DFT results

Sc3Sb5O12 in I-43m by DFT-HSE06 -> calculated minimum vertical gap between the valence and conduction bands 4.13 eV
triclinic Ni<sub>2</sub>V<sub>4</sub>MoO<sub>15</sub> in P-1 by r²SCAN+U+rVV10 -> calculated minimum vertical gap between the valence and conduction bands 2.23 eV, calculated E<sub>g</sub>^SOC 2.22 eV
orthorhombic Cu<sub>2</sub>Si<sub>5</sub>O<sub>11</sub> in P222<sub>1</sub> by r²SCAN+U+rVV10 -> modulus of rigidity 19 GPa, modulus of elasticity 48 GPa
monoclinic Nb<sub>3</sub>MoN<sub>6</sub> in P2<sub>1</sub>/m by DFT-r2SCAN -> magnetic moment 0.0 Bohr magnetons per atom
triclinic KNa<sub>11</sub>Rh<sub>6</sub>F<sub>36</sub> in P1 by DFT-r2SCAN -> atomic volume 14 Å3/atom
La3MnGaSe7 in P63 by r²SCAN+rVV10 -> calculated band gap 1.9 eV
MgPd7Si2 in I4/mmm by DFT-r2SCAN -> ρ 8.99 g cm⁻³, energy relative to competing phases 14 meV atom⁻¹, cohesive energy (E<sub>coh</sub>) 4.61 eV atom⁻¹, density of states at the Fermi level 0.24 per eV per atom
orthorhombic ZrCd in Cmcm by DFT-PBEsol -> E<sub>f</sub> -0.1 eV atom⁻¹
tetragonal BaPdPtTlIn in P4/nmm by DFT-r2SCAN -> E<sub>f</sub> -0.6 eV atom⁻¹
hexagonal Nb<sub>3</sub>S<sub>4</sub> in P6<sub>3</sub>/m by B3LYP -> atomic volume 20 Å3/atom
tetragonal Sr<sub>3</sub>HfO<sub>5</sub> in P4/mbm by r²SCAN+rVV10 -> modulus of rigidity 66 GPa, modulus of elasticity 166 GPa
In2O3 in R-3m by r²SCAN+rVV10 -> atomic volume 13 Å3/atom; vs measured: In2O3 (R-3c): volume = 12.61 Å³/atom (diffraction)
monoclinic Ag<sub>2</sub>MgSiSe<sub>3</sub>S in Cm by an optimally tuned hybrid (PBE-based, with a spin-orbit correction) -> calculated direct–fundamental bandgap difference (optimally tuned hybrid functional) 0.06 eV
monoclinic YGeBO<sub>5</sub> in C2/c by DFT-r2SCAN -> calculated band gap 5.1 eV
CuInW2O8 in C2/c by HSEsol -> E<sub>f</sub> -1.9 eV atom⁻¹
monoclinic Li<sub>2</sub>GaBS<sub>4</sub> in Pc by a calculation of effective masses (r²SCAN on HSE06's structure, without spin-orbit coupling) -> energy of the lowest opposite-spin conduction state above the conduction band minimum 0.00 eV, interband spacing to the next-higher band at the electron band edge 0.33 eV, minimum splitting between the top two valence bands near the VBM 0.00 eV, lowest hole effective mass in any crystal direction 0.82 m₀, maximum eigenvalue of the hole effective-mass tensor 2.88 m₀, energy separation between the VBM and the opposite-spin valence band edge 0.00 eV
(301)-oriented tetragonal Co<sub>8</sub>Ge surface in I4/mmm by DFT-r2SCAN -> specific surface energy 2.0 J/m²
YSc2Ge6SbTe12 in C2/m, (110) surface, slab: large by the study of adsorption in HSE06 (starting from r²SCAN+rVV10's structures) -> ΔE<sub>ads</sub>(CO) at the HSE06 level -0.58 eV
Ti2TaNbC4 in I-4m2 by DFT-r2SCAN -> atomic volume 11 Å3/atom
monoclinic Cs<sub>2</sub>InRhTe<sub>2</sub>Se<sub>2</sub> in P2/m by r²SCAN+rVV10 -> calculated band gap 0.8 eV
(11-23)-oriented hexagonal FeV<sub>3</sub>N<sub>4</sub> surface in P6<sub>3</sub>/mmc by DFT-r2SCAN -> specific surface energy 2.9 J/m²
monoclinic Sr<sub>4</sub>Ag<sub>2</sub>O<sub>5</sub> in C2/m by DFT-HSE06 -> magnetic moment 0.0 Bohr magnetons per atom
(001)-oriented monoclinic MoIrPd surface in P2/m by DFT-r2SCAN -> specific surface energy 1.4 J/m²
triclinic Ca<sub>3</sub>Ta<sub>2</sub>O<sub>8</sub> in P-1 by DFT-HSE06 -> E<sub>f</sub> -3.1 eV atom⁻¹